DFT results

crystal	space group	system	theory	result	measured
PtS	P42/mmc	-0.5% uniaxial strain along [001]	PBEsol	cell volume per atom 18 Å^3/atom	unstrained PtS (P42/mmc): volume = 18.36 Å³/atom (diffraction)
K8Te3Se	Pm-3m, #221	-	PBEsol	cell volume per atom 42 Å^3/atom	-
zinc-blende CdTe	-	-	LDA	cell volume per atom 33 Å^3/atom	volume = 34.01 Å³/atom (diffraction)
C15 LaPt2	Fd-3m, #227	-	PBEsol	bulk modulus 165 GPa	-
HfVN2	R3m	-	rVV10	D(E) averaged from about 0.2 eV below to about 0.2 eV above EF 0.581 states/eV per atom; mean carrier speed at the Fermi energy 2.500 10⁵ m/s; spin polarization P close to the Fermi level 44.29 %	-
B1 BaSe	-	under biaxial strain of +1.5% in the (001) plane, other dimensions fixed	MS2	strain energy per atom 4.824 meV per atom; mean in-plane normal stress in the tension-positive convention 1.395 GPa	-
TiTaVAl5	P4/mmm, #123	-	PET-OMAD-S (machine-learned potential)	heat of formation -0.3 eV per atom	-
HfWRuC	P-6m2, #187	-	PBEsol	bulk modulus 265 GPa	-